Relaxed structures from a DFT study of Ni on Mo's site in MoSe2 (P63/mmc)

They can include metastable forms and reference structures, such as a clean host or a free molecule. Learned potentials proposed many of the starting structures, and made any amorphous part.

A periodic cell (Mo17NiSe36, charge +1, atomic moments summing to 2.5 μB), relaxed in r2SCAN+rVV10 with forces of up to 0.13 eV/Å left:
54
Lattice="9.916 0 0 4.958 8.5875 0 0 0 13.0926" pbc="T T T"
Se 1.712 0.958 1.618
Se 4.993 0.961 1.567
Se 8.295 1 1.637
Se 3.327 3.854 1.603
Se 6.633 3.868 1.592
Se 4.997 6.722 1.591
Se 8.328 6.701 1.557
Se 11.583 6.696 1.568
Se 9.927 3.723 1.748
Ni 9.963 1.579 3.191
Mo 6.699 7.627 3.237
Mo 13.216 7.637 3.244
Mo 3.387 1.947 3.251
Mo 6.573 1.968 3.254
Mo 4.978 4.812 3.259
Mo 11.619 4.841 3.272
Mo 8.239 4.857 3.273
Mo 9.952 7.647 3.256
Se 1.68 0.989 4.836
Se 8.339 1.034 4.819
Se 4.991 0.961 4.937
Se 9.921 3.843 4.872
Se 3.329 3.853 4.923
Se 6.627 3.862 4.931
Se 4.999 6.739 4.903
Se 11.596 6.725 4.944
Se 8.312 6.731 4.955
Se 3.304 1.908 8.148
Se 6.611 1.907 8.148
Se 9.916 1.907 8.149
Se 4.957 4.773 8.149
Se 8.265 4.769 8.145
Se 11.566 4.769 8.144
Se 6.61 7.634 8.149
Se 13.221 7.635 8.147
Se 9.917 7.635 8.15
Mo 1.657 0.96 9.806
Mo 4.963 0.961 9.805
Mo 8.269 0.96 9.805
Mo 3.308 3.823 9.804
Mo 6.617 3.823 9.803
Mo 9.921 3.821 9.802
Mo 4.962 6.687 9.805
Mo 8.269 6.682 9.803
Mo 11.574 6.683 9.803
Se 3.304 1.91 11.461
Se 6.611 1.91 11.46
Se 9.915 1.91 11.46
Se 4.956 4.772 11.458
Se 8.265 4.769 11.46
Se 11.564 4.77 11.461
Se 6.612 7.633 11.461
Se 9.917 7.632 11.458
Se 13.218 7.635 11.461

A periodic cell (Mo17NiSe36, charge +1, atomic moments summing to 2.6 μB), relaxed in r2SCAN+rVV10 with forces of up to 0.32 eV/Å left:
54
Lattice="9.916 0 0 4.958 8.5875 0 0 0 13.0926" pbc="T T T"
Se 4.947 0.955 1.587
Se 3.299 3.832 1.604
Se 6.604 3.83 1.61
Se 9.888 3.842 1.631
Se 4.952 6.699 1.612
Se 8.27 6.707 1.571
Se 11.543 6.702 1.575
Se 1.611 0.964 1.673
Se 8.306 0.992 1.705
Mo 3.33 1.925 3.261
Mo 6.545 1.93 3.274
Ni 9.838 1.865 3.308
Mo 4.949 4.787 3.271
Mo 8.234 4.842 3.266
Mo 11.574 4.822 3.255
Mo 6.645 7.588 3.277
Mo 9.906 7.643 3.262
Mo 13.179 7.584 3.273
Se 9.891 3.767 4.817
Se 1.601 0.956 4.854
Se 4.934 0.952 4.948
Se 8.275 0.97 4.87
Se 3.287 3.828 4.92
Se 6.608 3.833 4.932
Se 4.951 6.694 4.934
Se 8.28 6.696 4.964
Se 11.535 6.689 4.955
Se 3.301 1.911 8.166
Se 6.609 1.91 8.165
Se 9.914 1.911 8.167
Se 4.955 4.774 8.168
Se 8.262 4.773 8.165
Se 11.565 4.772 8.165
Se 6.607 7.638 8.166
Se 9.914 7.638 8.17
Se 13.219 7.637 8.165
Mo 1.653 0.962 9.824
Mo 4.959 0.963 9.824
Mo 8.265 0.962 9.823
Mo 3.305 3.823 9.823
Mo 6.613 3.823 9.822
Mo 9.917 3.823 9.823
Mo 4.959 6.688 9.823
Mo 8.263 6.686 9.823
Mo 11.571 6.685 9.823
Se 3.301 1.911 11.482
Se 6.61 1.911 11.481
Se 9.913 1.912 11.48
Se 4.956 4.774 11.478
Se 8.261 4.774 11.479
Se 11.564 4.773 11.48
Se 6.608 7.638 11.48
Se 9.914 7.637 11.476
Se 13.218 7.638 11.48

A periodic cell (Mo17NiSe36, charge +1, atomic moments summing to 0.7 μB), relaxed in r2SCAN+rVV10 with forces of up to 0.11 eV/Å left:
54
Lattice="9.916 0 0 4.958 8.5875 0 0 0 13.0926" pbc="T T T"
Se 1.775 0.899 1.579
Se 5.015 0.952 1.556
Se 3.279 3.833 1.616
Se 6.603 3.876 1.592
Se 4.983 6.714 1.592
Se 8.342 6.668 1.551
Se 11.593 6.699 1.587
Se 8.347 1.053 1.675
Se 9.907 3.73 1.775
Ni 10.094 1.631 3.158
Mo 3.392 1.891 3.248
Mo 6.718 7.595 3.23
Mo 13.234 7.648 3.25
Mo 6.558 1.998 3.252
Mo 4.958 4.799 3.258
Mo 11.571 4.845 3.286
Mo 8.173 4.858 3.3
Mo 9.959 7.647 3.261
Se 1.704 0.958 4.837
Se 8.4 1.104 4.776
Se 5.009 0.955 4.948
Se 3.293 3.823 4.91
Se 9.881 3.911 4.933
Se 4.992 6.736 4.899
Se 11.609 6.736 4.944
Se 6.581 3.867 4.951
Se 8.308 6.736 4.975
Se 3.302 1.906 8.144
Se 6.611 1.909 8.143
Se 9.915 1.906 8.144
Se 4.95 4.773 8.145
Se 8.26 4.769 8.143
Se 11.565 4.77 8.141
Se 6.607 7.634 8.146
Se 9.917 7.635 8.147
Se 13.219 7.636 8.142
Mo 1.654 0.957 9.803
Mo 4.961 0.959 9.8
Mo 8.267 0.959 9.801
Mo 3.303 3.821 9.799
Mo 6.61 3.821 9.8
Mo 9.918 3.818 9.798
Mo 4.957 6.684 9.801
Mo 8.265 6.681 9.8
Mo 11.573 6.681 9.8
Se 3.304 1.909 11.457
Se 6.61 1.91 11.457
Se 9.915 1.909 11.458
Se 4.95 4.771 11.455
Se 8.263 4.767 11.455
Se 11.562 4.768 11.459
Se 6.608 7.63 11.457
Se 9.918 7.631 11.453
Se 13.217 7.635 11.459

A periodic cell (Mo17NiSe36, charge -2), relaxed in r2SCAN+rVV10 with forces of up to 0.13 eV/Å left:
54
Lattice="9.916 0 0 4.958 8.5875 0 0 0 13.0926" pbc="T T T"
Se 4.966 0.919 1.576
Se 3.298 3.827 1.624
Se 6.586 3.848 1.606
Se 11.547 6.646 1.585
Se 4.969 6.716 1.641
Se 8.298 6.656 1.585
Se 1.684 0.948 1.667
Se 8.263 0.993 1.687
Se 9.88 3.736 1.673
Ni 9.932 1.218 3.264
Mo 3.393 1.926 3.274
Mo 6.51 1.96 3.273
Mo 4.945 4.787 3.273
Mo 8.209 4.792 3.275
Mo 11.574 4.79 3.277
Mo 6.721 7.609 3.273
Mo 9.925 7.593 3.274
Mo 13.133 7.602 3.272
Se 8.272 1.003 4.847
Se 1.675 0.955 4.873
Se 3.3 3.828 4.926
Se 6.585 3.848 4.941
Se 9.882 3.751 4.895
Se 4.968 6.717 4.907
Se 4.965 0.917 4.97
Se 11.549 6.65 4.962
Se 8.296 6.658 4.963
Se 11.56 4.764 8.15
Se 3.305 1.908 8.161
Se 6.609 1.908 8.161
Se 9.914 1.91 8.155
Se 4.954 4.774 8.155
Se 8.264 4.765 8.15
Se 6.607 7.63 8.16
Se 9.915 7.631 8.159
Se 13.219 7.632 8.158
Mo 1.655 0.958 9.818
Mo 4.962 0.956 9.822
Mo 8.268 0.957 9.819
Mo 3.305 3.822 9.819
Mo 6.612 3.822 9.819
Mo 9.917 3.82 9.819
Mo 4.96 6.681 9.82
Mo 8.266 6.675 9.819
Mo 11.571 6.674 9.819
Se 3.303 1.908 11.48
Se 6.612 1.907 11.481
Se 9.914 1.907 11.481
Se 4.954 4.771 11.482
Se 8.263 4.763 11.487
Se 11.561 4.764 11.487
Se 6.609 7.631 11.479
Se 9.915 7.625 11.479
Se 13.218 7.632 11.481

A periodic cell (Mo17NiSe36), relaxed in r2SCAN+rVV10 with forces of up to 0.12 eV/Å left:
54
Lattice="9.916 0 0 4.958 8.5875 0 0 0 13.0926" pbc="T T T"
Se 1.842 0.85 1.479
Se 5.028 0.969 1.578
Se 8.276 1.003 1.585
Se 3.259 3.858 1.643
Se 6.615 3.895 1.617
Se 8.363 6.615 1.592
Se 4.977 6.694 1.584
Se 11.575 6.653 1.618
Se 9.899 3.622 1.884
Ni 10.09 1.379 2.999
Mo 3.356 1.914 3.229
Mo 6.721 7.621 3.194
Mo 13.226 7.675 3.229
Mo 6.585 2.025 3.255
Mo 4.95 4.809 3.273
Mo 9.958 7.647 3.269
Mo 8.212 4.82 3.361
Mo 11.537 4.822 3.372
Se 8.481 1.17 4.698
Se 1.66 0.972 4.778
Se 4.996 0.979 4.911
Se 3.309 3.819 4.936
Se 4.996 6.764 4.874
Se 11.627 6.784 4.946
Se 6.57 3.868 4.981
Se 8.282 6.768 4.962
Se 9.889 4.037 5.096
Se 3.301 1.909 8.143
Se 6.61 1.911 8.143
Se 9.915 1.909 8.146
Se 4.951 4.78 8.143
Se 8.258 4.775 8.139
Se 11.564 4.777 8.135
Se 6.605 7.639 8.147
Se 9.917 7.638 8.143
Se 13.22 7.64 8.144
Mo 1.656 0.962 9.806
Mo 4.962 0.963 9.8
Mo 8.267 0.964 9.804
Mo 3.304 3.826 9.797
Mo 6.611 3.827 9.799
Mo 9.919 3.827 9.794
Mo 4.959 6.69 9.803
Mo 8.266 6.686 9.798
Mo 11.573 6.686 9.799
Se 3.307 1.916 11.458
Se 6.607 1.915 11.457
Se 9.914 1.915 11.46
Se 4.95 4.774 11.457
Se 8.263 4.771 11.455
Se 11.562 4.772 11.457
Se 6.611 7.632 11.459
Se 9.915 7.634 11.456
Se 13.215 7.638 11.461

A periodic cell (Mo37NiSe76, charge -2), relaxed in r2SCAN+rVV10:
114
Lattice="-11.5687 -8.5875 0 -13.2214 5.725 0 -6.6107 0 -13.0926" pbc="T T T"
Se -18.184 -4.634 -11.679
Se -24.791 -4.775 -11.47
Se -21.514 -4.775 -11.515
Se -14.842 -4.782 -11.512
Se -26.429 -1.924 -11.491
Se -23.127 -1.891 -11.488
Se -19.839 -1.87 -11.527
Se -16.52 -1.875 -11.532
Se -13.22 -1.895 -11.481
Se -9.918 -1.894 -11.473
Se -11.573 0.944 -11.492
Se -24.781 0.955 -11.477
Se -21.475 0.982 -11.476
Se -18.185 0.982 -11.479
Se -14.874 0.964 -11.486
Se -16.52 3.832 -11.476
Se -19.831 3.865 -11.409
Se -16.605 -7.544 -11.279
Se -8.158 1.06 -11.274
Mo -19.867 -3.801 -9.922
Mo -16.495 -3.798 -9.924
Mo -18.176 -0.952 -9.856
Mo -14.766 -6.637 -9.8
Mo -26.436 -3.821 -9.808
Mo -23.127 -3.801 -9.833
Mo -13.223 -3.807 -9.833
Mo -24.785 -0.967 -9.823
Mo -11.572 -0.952 -9.811
Mo -8.337 -0.98 -9.753
Mo -21.471 -0.93 -9.831
Mo -14.89 -0.941 -9.835
Mo -23.14 1.911 -9.813
Mo -19.831 1.916 -9.8
Mo -16.517 1.914 -9.818
Mo -13.221 1.891 -9.818
Mo -10.014 1.959 -9.803
Mo -18.1 4.742 -9.753
Ni -18.166 -7.31 -9.57
Se -18.177 -5.069 -8.495
Se -11.58 -4.775 -8.17
Se -21.456 -4.729 -8.185
Se -14.9 -4.734 -8.188
Se -23.118 -1.897 -8.172
Se -19.809 -1.945 -8.207
Se -16.547 -1.95 -8.205
Se -13.241 -1.904 -8.172
Se -18.173 0.938 -8.169
Se -14.878 0.943 -8.161
Se -21.482 0.954 -8.153
Se -13.197 3.815 -8.168
Se -16.428 -7.683 -8.092
Se -26.403 -1.916 -8.128
Se -9.967 -1.942 -8.122
Se -11.593 0.95 -8.127
Se -8.34 0.917 -8.103
Se -19.83 3.813 -8.129
Se -16.471 3.778 -8.118
Se -18.177 -6.675 -4.942
Se -14.87 -6.673 -4.936
Se -11.567 -6.671 -4.935
Se -23.138 -3.812 -4.935
Se -19.828 -3.816 -4.942
Se -16.53 -3.816 -4.944
Se -13.22 -3.811 -4.938
Se -9.917 -3.813 -4.933
Se -21.484 -0.952 -4.939
Se -18.18 -0.95 -4.941
Se -14.872 -0.951 -4.937
Se -11.569 -0.951 -4.933
Se -8.264 -0.951 -4.937
Se -4.953 -0.952 -4.936
Se -19.83 1.912 -4.938
Se -16.524 1.913 -4.934
Se -13.221 1.916 -4.932
Se -9.915 1.915 -4.935
Se -14.87 4.775 -4.932
Mo -13.217 -7.627 -3.276
Mo -21.483 -4.763 -3.275
Mo -18.177 -4.767 -3.278
Mo -14.874 -4.764 -3.279
Mo -11.569 -4.763 -3.271
Mo -8.261 -4.768 -3.279
Mo -23.136 -1.903 -3.277
Mo -19.83 -1.905 -3.279
Mo -16.527 -1.906 -3.281
Mo -13.221 -1.906 -3.273
Mo -9.914 -1.905 -3.273
Mo -6.608 -1.904 -3.278
Mo -18.177 0.958 -3.277
Mo -14.872 0.959 -3.274
Mo -11.567 0.96 -3.275
Mo -8.26 0.959 -3.278
Mo -4.956 0.959 -3.278
Mo -16.522 3.822 -3.272
Mo -13.219 3.823 -3.269
Se -14.87 -6.674 -1.615
Se -11.566 -6.672 -1.613
Se -23.135 -3.807 -1.61
Se -19.829 -3.812 -1.617
Se -16.527 -3.811 -1.617
Se -13.222 -3.814 -1.609
Se -9.913 -3.815 -1.61
Se -6.61 -3.812 -1.617
Se -21.484 -0.952 -1.615
Se -18.178 -0.951 -1.619
Se -14.876 -0.952 -1.617
Se -11.568 -0.95 -1.613
Se -8.26 -0.95 -1.617
Se -4.956 -0.949 -1.616
Se -16.525 1.912 -1.614
Se -13.219 1.913 -1.611
Se -9.913 1.913 -1.617
Se -6.608 1.912 -1.618
Se -14.872 4.781 -1.609

A periodic cell (Mo37NiSe76), relaxed in r2SCAN+rVV10 with forces of up to 0.13 eV/Å left:
114
Lattice="-11.5687 -8.5875 0 -13.2214 5.725 0 -6.6107 0 -13.0926" pbc="T T T"
Se -16.429 -7.664 -11.551
Se -18.154 -4.646 -11.558
Se -24.772 -4.781 -11.479
Se -14.85 -4.755 -11.523
Se -26.377 -1.928 -11.526
Se -23.117 -1.926 -11.476
Se -19.832 -1.881 -11.502
Se -13.205 -1.893 -11.482
Se -16.507 -1.833 -11.526
Se -24.777 0.956 -11.491
Se -21.491 0.958 -11.474
Se -18.195 0.98 -11.479
Se -14.863 0.967 -11.484
Se -19.876 3.834 -11.45
Se -16.512 3.809 -11.506
Se -21.474 -4.819 -11.446
Se -9.896 -1.881 -11.428
Se -11.526 0.957 -11.428
Se -19.614 -7.515 -11.152
Ni -17.658 -6.36 -10.073
Mo -14.808 -6.714 -9.889
Mo -16.522 -3.732 -9.889
Mo -26.433 -3.811 -9.835
Mo -23.131 -3.833 -9.804
Mo -19.881 -3.773 -9.84
Mo -13.217 -3.815 -9.843
Mo -24.779 -0.959 -9.831
Mo -21.474 -0.953 -9.819
Mo -11.582 -0.962 -9.785
Mo -18.168 -0.941 -9.835
Mo -14.87 -0.942 -9.827
Mo -23.146 1.89 -9.81
Mo -19.85 1.915 -9.804
Mo -16.524 1.92 -9.827
Mo -13.233 1.911 -9.809
Mo -18.182 4.698 -9.841
Mo -8.283 -0.973 -9.697
Mo -9.931 1.89 -9.691
Se -16.624 -7.581 -8.36
Se -18.174 -4.855 -8.349
Se -14.899 -4.785 -8.228
Se -11.589 -4.784 -8.165
Se -26.442 -1.909 -8.172
Se -23.134 -1.908 -8.161
Se -19.812 -1.897 -8.163
Se -16.527 -1.899 -8.17
Se -13.246 -1.929 -8.155
Se -18.176 0.959 -8.166
Se -14.889 0.958 -8.158
Se -16.517 3.828 -8.166
Se -13.229 3.82 -8.154
Se -21.472 -4.746 -8.117
Se -9.965 -1.965 -8.112
Se -21.493 0.942 -8.147
Se -11.638 0.937 -8.11
Se -19.81 3.804 -8.116
Se -8.435 0.848 -7.959
Se -18.18 -6.681 -4.934
Se -14.877 -6.682 -4.94
Se -11.568 -6.678 -4.935
Se -23.139 -3.816 -4.932
Se -19.828 -3.818 -4.937
Se -16.529 -3.82 -4.94
Se -13.222 -3.818 -4.937
Se -9.915 -3.817 -4.933
Se -21.484 -0.955 -4.934
Se -18.178 -0.954 -4.937
Se -14.874 -0.953 -4.936
Se -11.568 -0.952 -4.934
Se -8.262 -0.956 -4.933
Se -4.956 -0.95 -4.934
Se -19.831 1.909 -4.933
Se -16.527 1.912 -4.934
Se -13.224 1.912 -4.932
Se -9.919 1.91 -4.934
Se -14.875 4.773 -4.935
Mo -13.222 -7.631 -3.278
Mo -21.485 -4.77 -3.275
Mo -18.179 -4.773 -3.275
Mo -14.876 -4.774 -3.28
Mo -11.569 -4.771 -3.274
Mo -8.262 -4.771 -3.275
Mo -23.138 -1.907 -3.273
Mo -19.829 -1.909 -3.277
Mo -16.526 -1.911 -3.279
Mo -13.222 -1.908 -3.277
Mo -9.915 -1.907 -3.275
Mo -6.608 -1.907 -3.273
Mo -18.177 0.955 -3.276
Mo -14.876 0.956 -3.275
Mo -11.57 0.957 -3.274
Mo -8.265 0.954 -3.276
Mo -4.957 0.955 -3.272
Mo -16.526 3.82 -3.273
Mo -13.225 3.82 -3.273
Se -14.871 -6.68 -1.614
Se -11.571 -6.679 -1.614
Se -23.139 -3.817 -1.616
Se -19.83 -3.817 -1.617
Se -16.525 -3.819 -1.618
Se -13.225 -3.817 -1.619
Se -9.915 -3.815 -1.616
Se -6.608 -3.817 -1.615
Se -21.481 -0.955 -1.617
Se -18.176 -0.955 -1.619
Se -14.875 -0.955 -1.618
Se -11.57 -0.953 -1.617
Se -8.262 -0.953 -1.616
Se -4.956 -0.952 -1.611
Se -16.526 1.911 -1.614
Se -13.224 1.91 -1.614
Se -9.917 1.909 -1.615
Se -6.611 1.907 -1.614
Se -14.876 4.779 -1.612

A periodic cell (Mo37NiSe76, charge +2), relaxed in r2SCAN+rVV10:
114
Lattice="-11.5687 -8.5875 0 -13.2214 5.725 0 -6.6107 0 -13.0926" pbc="T T T"
Se -24.801 -4.777 -11.481
Se -21.502 -4.76 -11.494
Se -14.894 -4.782 -11.473
Se -26.432 -1.926 -11.499
Se -23.154 -1.911 -11.479
Se -19.838 -1.883 -11.5
Se -16.527 -1.882 -11.502
Se -13.218 -1.913 -11.478
Se -9.922 -1.911 -11.496
Se -21.503 0.941 -11.484
Se -18.185 0.949 -11.476
Se -14.871 0.95 -11.479
Se -11.566 0.947 -11.495
Se -24.8 0.956 -11.483
Se -19.834 3.78 -11.499
Se -16.517 3.8 -11.503
Se -16.55 -7.645 -11.396
Se -18.192 -4.76 -11.406
Se -8.12 1.024 -11.317
Mo -14.824 -6.717 -9.819
Ni -17.994 -6.547 -9.82
Mo -26.456 -3.82 -9.82
Mo -23.148 -3.825 -9.82
Mo -13.228 -3.822 -9.82
Mo -19.916 -3.75 -9.82
Mo -16.528 -3.746 -9.819
Mo -24.804 -0.952 -9.82
Mo -21.496 -0.96 -9.82
Mo -18.178 -0.961 -9.82
Mo -14.873 -0.961 -9.82
Mo -8.261 -1.028 -9.822
Mo -11.557 -0.95 -9.821
Mo -23.145 1.906 -9.82
Mo -19.852 1.897 -9.82
Mo -16.525 1.908 -9.82
Mo -13.217 1.904 -9.82
Mo -9.966 1.933 -9.821
Mo -18.179 4.65 -9.82
Se -8.122 1.024 -8.325
Se -16.552 -7.645 -8.245
Se -18.192 -4.761 -8.234
Se -14.893 -4.782 -8.166
Se -11.578 -4.768 -8.157
Se -23.154 -1.911 -8.16
Se -13.217 -1.913 -8.162
Se -21.503 0.942 -8.157
Se -18.185 0.95 -8.163
Se -14.871 0.95 -8.161
Se -13.231 3.809 -8.159
Se -21.502 -4.761 -8.146
Se -26.432 -1.926 -8.139
Se -19.839 -1.884 -8.14
Se -16.527 -1.881 -8.137
Se -9.921 -1.909 -8.145
Se -11.565 0.947 -8.146
Se -19.836 3.78 -8.142
Se -16.517 3.8 -8.136
Se -18.177 -6.68 -4.925
Se -14.877 -6.681 -4.933
Se -11.568 -6.678 -4.936
Se -23.137 -3.818 -4.933
Se -19.827 -3.817 -4.932
Se -16.528 -3.818 -4.932
Se -13.223 -3.817 -4.933
Se -9.914 -3.816 -4.933
Se -21.483 -0.953 -4.932
Se -18.179 -0.953 -4.93
Se -14.874 -0.954 -4.932
Se -11.568 -0.953 -4.933
Se -4.956 -0.951 -4.929
Se -8.263 -0.948 -4.933
Se -19.833 1.909 -4.929
Se -16.527 1.91 -4.93
Se -13.221 1.91 -4.931
Se -9.91 1.905 -4.934
Se -14.874 4.769 -4.931
Mo -13.22 -7.633 -3.278
Mo -21.483 -4.771 -3.276
Mo -18.178 -4.771 -3.269
Mo -14.874 -4.772 -3.273
Mo -11.568 -4.771 -3.277
Mo -8.265 -4.771 -3.271
Mo -23.136 -1.907 -3.277
Mo -19.832 -1.909 -3.273
Mo -16.526 -1.908 -3.273
Mo -13.221 -1.908 -3.275
Mo -9.916 -1.907 -3.275
Mo -6.611 -1.907 -3.273
Mo -18.179 0.955 -3.272
Mo -14.874 0.955 -3.274
Mo -11.566 0.955 -3.275
Mo -8.261 0.956 -3.268
Mo -4.956 0.954 -3.267
Mo -16.525 3.819 -3.271
Mo -13.221 3.818 -3.272
Se -14.867 -6.682 -1.612
Se -11.567 -6.678 -1.621
Se -23.134 -3.814 -1.617
Se -19.833 -3.816 -1.616
Se -16.524 -3.816 -1.615
Se -13.218 -3.816 -1.616
Se -9.919 -3.816 -1.614
Se -6.612 -3.817 -1.615
Se -21.486 -0.957 -1.613
Se -18.179 -0.954 -1.615
Se -14.874 -0.955 -1.616
Se -11.568 -0.953 -1.617
Se -8.263 -0.955 -1.614
Se -4.958 -0.955 -1.613
Se -16.526 1.908 -1.614
Se -13.22 1.908 -1.616
Se -9.917 1.91 -1.615
Se -6.609 1.909 -1.61
Se -14.873 4.777 -1.613

A periodic cell (Mo37NiSe76, charge -1, atomic moments summing to 0.9 μB), relaxed in r2SCAN+rVV10:
114
Lattice="-11.5687 -8.5875 0 -13.2214 5.725 0 -6.6107 0 -13.0926" pbc="T T T"
Se -18.198 -4.596 -11.666
Se -24.797 -4.774 -11.47
Se -21.526 -4.769 -11.52
Se -14.867 -4.788 -11.508
Se -26.433 -1.927 -11.482
Se -23.139 -1.884 -11.485
Se -13.224 -1.895 -11.48
Se -9.921 -1.889 -11.467
Se -19.856 -1.848 -11.525
Se -16.523 -1.849 -11.53
Se -11.576 0.948 -11.483
Se -24.792 0.963 -11.475
Se -21.487 0.987 -11.473
Se -18.194 0.989 -11.478
Se -14.876 0.966 -11.481
Se -16.525 3.823 -11.466
Se -19.839 3.863 -11.409
Se -16.594 -7.576 -11.288
Se -8.156 1.061 -11.264
Mo -19.878 -3.789 -9.926
Mo -16.538 -3.784 -9.936
Mo -18.185 -0.942 -9.852
Mo -14.788 -6.667 -9.793
Mo -26.439 -3.825 -9.802
Mo -23.138 -3.798 -9.833
Mo -13.237 -3.806 -9.831
Mo -24.794 -0.953 -9.819
Mo -11.577 -0.951 -9.806
Mo -8.331 -0.972 -9.751
Mo -21.487 -0.924 -9.827
Mo -14.886 -0.943 -9.83
Mo -23.149 1.917 -9.808
Mo -19.841 1.918 -9.795
Mo -16.525 1.907 -9.813
Mo -13.225 1.899 -9.813
Mo -10.003 1.963 -9.801
Mo -18.112 4.738 -9.748
Ni -18.148 -7.283 -9.566
Se -18.198 -5.024 -8.471
Se -11.593 -4.766 -8.165
Se -21.467 -4.724 -8.184
Se -14.927 -4.743 -8.197
Se -23.13 -1.893 -8.167
Se -19.822 -1.936 -8.205
Se -16.557 -1.943 -8.203
Se -13.245 -1.907 -8.164
Se -18.183 0.941 -8.161
Se -14.879 0.943 -8.156
Se -13.201 3.817 -8.161
Se -16.422 -7.703 -8.078
Se -26.404 -1.919 -8.127
Se -9.968 -1.934 -8.118
Se -8.333 0.924 -8.104
Se -21.494 0.957 -8.147
Se -11.593 0.954 -8.128
Se -19.838 3.808 -8.119
Se -16.476 3.771 -8.115
Se -18.175 -6.675 -4.937
Se -14.87 -6.674 -4.932
Se -11.566 -6.671 -4.933
Se -23.137 -3.812 -4.933
Se -19.827 -3.816 -4.939
Se -16.529 -3.816 -4.94
Se -13.222 -3.812 -4.934
Se -9.916 -3.813 -4.932
Se -21.482 -0.952 -4.937
Se -18.178 -0.95 -4.938
Se -8.262 -0.951 -4.933
Se -4.952 -0.953 -4.931
Se -14.872 -0.95 -4.935
Se -11.568 -0.95 -4.931
Se -19.83 1.912 -4.935
Se -16.523 1.913 -4.931
Se -13.22 1.915 -4.929
Se -9.914 1.915 -4.932
Se -14.869 4.774 -4.928
Mo -13.217 -7.627 -3.273
Mo -21.482 -4.763 -3.273
Mo -18.177 -4.767 -3.275
Mo -14.874 -4.765 -3.275
Mo -11.568 -4.763 -3.27
Mo -8.26 -4.768 -3.276
Mo -23.135 -1.903 -3.275
Mo -19.829 -1.906 -3.277
Mo -16.527 -1.905 -3.278
Mo -13.221 -1.905 -3.273
Mo -9.913 -1.904 -3.272
Mo -6.607 -1.905 -3.274
Mo -18.177 0.958 -3.275
Mo -14.871 0.959 -3.272
Mo -11.567 0.96 -3.272
Mo -8.259 0.959 -3.275
Mo -4.954 0.958 -3.274
Mo -16.522 3.821 -3.269
Mo -13.218 3.824 -3.267
Se -14.869 -6.675 -1.612
Se -11.565 -6.672 -1.613
Se -23.133 -3.807 -1.609
Se -19.829 -3.812 -1.615
Se -16.526 -3.811 -1.616
Se -13.223 -3.812 -1.611
Se -9.912 -3.813 -1.611
Se -6.61 -3.813 -1.615
Se -21.483 -0.952 -1.614
Se -18.178 -0.951 -1.617
Se -14.876 -0.951 -1.616
Se -11.567 -0.95 -1.613
Se -4.956 -0.95 -1.613
Se -8.26 -0.949 -1.615
Se -16.525 1.912 -1.612
Se -13.219 1.914 -1.61
Se -9.912 1.914 -1.614
Se -6.607 1.912 -1.615
Se -14.871 4.781 -1.606
